Simulation summary

scheelite lutetium orthovanadate by r2SCAN (remark: without LO-TO splitting) -> highest zone-center phonon frequency 843 cm⁻¹ [measured: highest zone-centre phonon 830 cm⁻¹ (Raman)]
BaCo2(PO4)2 (space group R-3), at 300 K by r²SCAN+U -> median free path (heat carriers) 14 nm, median speed (heat carriers) 2.7 km/s, median lifetime (heat carriers) 6.4 ps